DFT results

## SiGe5N8 (Cc, monoclinic), carbon substitutional on nitrogen (site 6 of 8), 1 in 16
PBE+D3(BJ) results
net spin moment of the cell: 1 μB
largest spin moment on one atom: 0.785 μB

## CsLiCl2 (P4/nmm)
DFT (PBE) results
formation energy: -1.94 eV/atom

## TiMo3N4 (P63/mmc)
DFT (PBEsol) results
volume: 9.7 Å³/atom

## t-zirconium dioxide
DFT (PBE) results
elastic constant C44: 8.92 GPa
Poisson's ratio (Hill average): 0.369
lab value: Poisson's ratio 0.31 (298 K, partially stabilised with 3 mol% Y2O3)

## chernovite (yttrium arsenate), (110) surface, 5.0 Å film
DFT (PBEsol) results
electron affinity: 4.05 eV

## Cr3Si-type Mo3Al
DFT (r2SCAN) results
calculated band gap: 0.00 eV
lab value: band gap 0 eV (a metal, no gap)

## W2TiVS5Te3 (Cm, monoclinic)
DFT-LDA results
remark: doubtful: it includes the strain energy of another functional's geometry
formation energy: -0.75 eV/atom

## gallium nitride (GaN), neutral copper at an interstitial site, 36-atom cell
PBE+D3(BJ) results
calculated widest gap near the Fermi level: 1.251 eV
calculated gap between filled and empty levels: 0.000 eV
lab value: undoped GaN (wurtzite, P63mc): band gap 3.39 eV (298 K)

## InGaAl2N4 (I-4, tetragonal)
DFT-LDA results
volume: 11.5 Å³/atom

## SiGe (11-20) surface (P3m1, trigonal), 7.9 Å film, hydrogen-capped
DFT (PBE) results
electron affinity: 3.40 eV

## GeSiN2O (010) surface (Cm, monoclinic), 9.0 Å film
DFT (PBE) results
surface energy: 1.76 J/m2

## InAlPSb (11-20) surface (R3m, rhombohedral), 6.3 Å film
DFT (PBE) results
remark: doubtful: it includes the strain energy of another functional's geometry
surface energy: 0.37 J/m2